DFT results

1. InGa2PAs2 [Cm]: PET-OMAD-S (machine-learned potential) Debye temperature from elastic constants 294.6 K
2. GaAl4N5 [Immm], at 6 GPa: SCAN+rVV10 cell volume per atom 8.2 Å³ per atom
3. ordered BaLaIn0.5Ga1.5Al2 [I4mm]: PBEsol mass density 5.226 g/cm3, ⟨dNN⟩ 2.902 Å, unit-cell parameter a 6.292 Å, lattice parameter c 15.80 Å, mean distance d_avg of the 8 nearest atoms from the La site 3.234 Å
4. BaNi2Sn2O7 [I4/mmm]: MS0 (remark: not the ground state) calculated E_gap 0.83 eV
5. K2CaMgAs2 [P-4m2]: PET-OMat-S (machine-learned potential) lowest Γ-point phonon frequency excluding acoustic modes (imaginary reported as negative) 70.71 cm⁻¹
6. CsInW2O8 [P-3m1], (10-10)-plane biaxial strain: -2%: PBEsol (remark: without LO-TO splitting) highest Γ-point phonon frequency 1005 cm⁻¹
7. K2PbO3 [Cmc2_1]: PBEsol mass density 5.012 g/cm3, ⟨dNN⟩ 2.289 Å, unit-cell parameter a 10.63 Å, b-axis lattice constant 6.933 Å, lattice parameter c 5.998 Å, mean distance d_avg of the 6 nearest atoms from the K site 2.819 Å; vs lab value: a = 10.64, b = 7.09, c = 5.98 Å (on the paper's own axes)
8. TaIr [Cmmm]: r2SCAN E_form -0.60 eV per atom
9. Hf2VMo2 [R-3m]: PBEsol+DMFT largest local d moment surviving at long times in the paramagnet 0.405 μ_B, instantaneous d-shell moment (maximum over sites) 1.967 μ_B, quasiparticle mass enhancement 1.173
10. YPdP [P6_3/mmc], (0001)-plane biaxial strain: +1%: r²SCAN+rVV10 cell volume per atom 18.8 Å³ per atom
11. Cd3Al2GaSb3Te3 [Cm]: LDA electron band mass 0.04 m_0
12. ordered Ba2SiSe0.5S3.5 [P1]: HSE06 calculated E_gap 3.87 eV
13. LaFeCoP2 [I-4m2]: r2SCAN cell volume per atom 15.8 Å³ per atom
14. Ti3Rh [Fm-3m]: vdW-DF-cx (remark: not the ground state) density of states within about 0.2 eV of the Fermi energy 1.596 states/eV per atom, average Fermi velocity 2.900 10⁵ m/s, spin polarization near EF -2.91 %, maximum local spin moment 0.308 μ_B
15. Cu3Au-type VPt3, uniaxial strain ∥ [111]: -2%: PBEsol lowest Γ-point phonon frequency excluding acoustic modes (imaginary reported as negative) 112.0 cm⁻¹
16. ordered Cd0.125Hg0.125Zn0.75Te [P3m1]: HSE06 calculated E_gap 1.30 eV
17. AgRhSe2 [R-3m]: PBEsol cell volume per atom 18.7 Å³ per atom
18. Ta2VSi2 [P4/mbm]: r2SCAN mass density 10.52 g/cm3, ⟨dNN⟩ 2.474 Å, unit-cell parameter a 6.456 Å, lattice parameter c 3.551 Å, mean distance d_avg of the 4 nearest atoms from the V site 2.529 Å
19. Hf2NbRh6Zn3 [Immm], uniaxial strain ∥ [010]: -0.75%: PBEsol (remark: without LO-TO splitting) highest Γ-point phonon frequency 224 cm⁻¹
20. BaLu2Se4 [Fd-3m]: AM05 E_form -1.85 eV per atom
21. RbKBaSrBr6 [R3]: PBEsol modulus of rigidity (Hill average) 5.03 GPa, modulus of elasticity (Hill average) 13.72 GPa, elastic stiffness coefficient c11 26.27 GPa, elastic stiffness coefficient c12 16.73 GPa, elastic stiffness coefficient c13 13.35 GPa
22. Sr2Ca [R-3m]: PBEsol density of states within about 0.2 eV of the Fermi energy 1.419 states/eV per atom, average Fermi velocity 2.497 10⁵ m/s, direction-averaged ωp 2.426 eV, unscreened plasma energy in the basal plane 2.547 eV, ħω_p,c 2.164 eV, directionally averaged resistivity–mean free path product 24.65 10⁻¹⁶ Ω m²
23. ZrSiO4 [I4_1/amd], (110)-plane biaxial strain: -1%: PBEsol ΔE vs. the undeformed cell 2.347 meV per atom, average in-plane stress (σxx + σyy)/2 (tensile > 0) -3.253 GPa
24. RhPdZnGa [P4mm]: BEEF-vdW ρλ along the c-axis 20.02 10⁻¹⁶ Ω m²